Simulation summary

PW91 run on AuSbAsBr (P3m1), 2 GPa finished: cell volume per atom = 24.5 A^3/atom
DFT (LDA) run on TaNbW2S8 (Pmm2), (010) in-plane biaxial strain of +4.5% finished: cell volume per atom = 19.1 A^3/atom
DFT-PBEsol run on Hf3Ni2Si3 (Cmcm) finished: cell volume per atom = 14.9 A^3/atom; vs lab value: volume = 15.35 Å³/atom (diffraction)
DFT-PBE run on CsFeS2 (Immm), uniaxially strained by +1.5% along [010] (remark: doubtful: it relaxed to a cell whose proportions differ from the given one's by over 8%) finished: cell volume per atom = 30.1 A^3/atom; vs lab value: unstrained CsFeS2 (Immm): volume = 28.79 Å³/atom (diffraction)
DFT-PBEsol run on CrNbO4 (Cmmm) finished: cell volume per atom = 10.6 A^3/atom
PET-OMAD-S (machine-learned potential) run on Al2AsSb (R3m) finished: cell volume per atom = 25.9 A^3/atom
LAK run on BaSrPt10 (P6/mmm), (0001) in-plane biaxial strain of +2% finished: cell volume per atom = 20.4 A^3/atom
PET-OMat-S (machine-learned potential) run on Mg4SeTe3 (P3m1), -0.75% biaxial strain in the (0001) plane finished: cell volume per atom = 32.2 A^3/atom